According to DFT (PBEsol), Ta2CrZn (P4/mmm) has a bulk modulus of 200 GPa.
According to PET-OMat-S (machine-learned potential), Ge1 Se2 Si1 Y4 (#65) has a shear modulus (Hill average) of 39.15 GPa, a Young's modulus (Hill average) of 98.89 GPa, a Poisson's ratio (Hill average) of 0.263, a longitudinal speed of sound in a polycrystal of 4.845 km/s, a transverse speed of sound in a polycrystal of 2.748 km/s and an elastic Debye temperature of 312.8 K.
At the hybrid DFT (HSE06) level, copper gallium titanium oxide (CuGaTi2O6) (#146) shows a calculated smallest direct gap of 2.131 eV.
According to DFT (PBEsol), zinc titanium bromide (ZnTiBr6) (#225) has a calculated smallest direct gap of 0.710 eV.
At the SG4 level, the K-Cd-Pb compound K2CdPb (#63) shows a volume of 37.9 Å³ per atom. As measured, K2CdPb (Ama2) has a volume of 38.04 Å³/atom (diffraction).
At the DFT (PBEsol) level, strontium nickel platinum oxide (Sr3NiPtO6) (#167) shows a formation energy of -1.95 eV per atom.
According to DFT (r2SCAN), Li8SnPbO8 (Amm2) has a formation energy of -1.93 eV per atom.
According to DFT (PBEsol), niobium gallium oxide (NbGaO2) (#166) has a calculated band gap of 0.00 eV.
According to MACE-MPA-0 (machine-learned potential), magnesium lanthanum oxide (MgLa3O) (#221) (remark: without LO-TO splitting) has a highest zone-center phonon of 215 cm⁻¹.
At the MS0 level, lead tin selenide (Pb3SnSe4) (#12) (at a pressure of 3 GPa) shows a volume of 27.2 Å³ per atom.
According to GFN1-xTB (tight binding), Sn4Ge10SiC (P1) (-2.25% biaxial strain in the (001) plane, other dimensions held) has an energy relative to the unstrained cell of 4.921 meV/atom and a mean in-plane stress, positive in tension of -1.345 GPa.
At the WC level, K2TlAs (Amm2) shows a formation energy of -0.28 eV per atom.
According to MACE-MPA-0 (machine-learned potential), calcium nickel selenide (Ca4NiSe5) (#166) has a volume of 24.2 Å³ per atom.
At the DFT (r2SCAN) level, magnesium lithium aluminum telluride (Mg2LiAlTe4) (#121) shows a calculated smallest direct gap of 2.999 eV.
According to WC, C15 EuRh2 (under biaxial strain of -3.6% in the (001) plane) has a density of states within about 0.2 eV of the Fermi level of 2.567 states/eV per atom, a spin polarisation near the Fermi level of 76.06 % and a largest spin moment on one atom of 6.543 μB.
According to optB88-vdW, mercury cadmium sulfide (HgCd4S5) (#82) has an electron effective mass of 0.09 electron masses.
According to PBEsol+D3(BJ), Ba2LiAg3Al4 (P-4m2) has a density of states within about 0.2 eV of the Fermi level of 0.643 states/eV per atom.
At the AM05 level, gold silicide (Au4Si) (#87) shows a density of states within about 0.2 eV of the Fermi level of 0.294 states/eV per atom.
At the HSE06+D3(BJ) level, S6 Se4 Sn3 V2 (#156) (+3% uniaxial strain parallel to [11-20]) shows a calculated band gap of 0.00 eV.
According to CHGNet 0.3.0 (machine-learned potential), the Zr-Pt-Al compound ZrPtAl (#189) (-3% uniaxial strain parallel to [1-100]) has an energy relative to the unstrained cell of 2.218 meV/atom and a uniaxial stress, positive in tension of -1.308 GPa.
At the PBEsol+D3(BJ)-ATM level, Ge1 H6 Sr1 (#225) (remark: without LO-TO splitting) shows a highest zone-center phonon of 1923 cm⁻¹.
At the SCAN level, alpha-PbO2-type SnO2 (Pbcn) shows an electron effective mass of 0.20 electron masses. As measured, SnO2 (P42/mnm) has an electron mass of 0.3 m_e (density-of-states).
According to DFT (r2SCAN), Nb1 S3 Se3 Sn2 (#146) (at a pressure of 6 GPa) (remark: doubtful: the average over energy may be far from the value at the Fermi level itself, and can even change the other way) has a density of states within about 0.2 eV of the Fermi level of 0.224 states/eV per atom.
According to MS0, the Fe-Pt-Al compound Fe2Pt3Al (#65) (ferromagnetic order) has a magnetic moment of 1.15 μB per atom.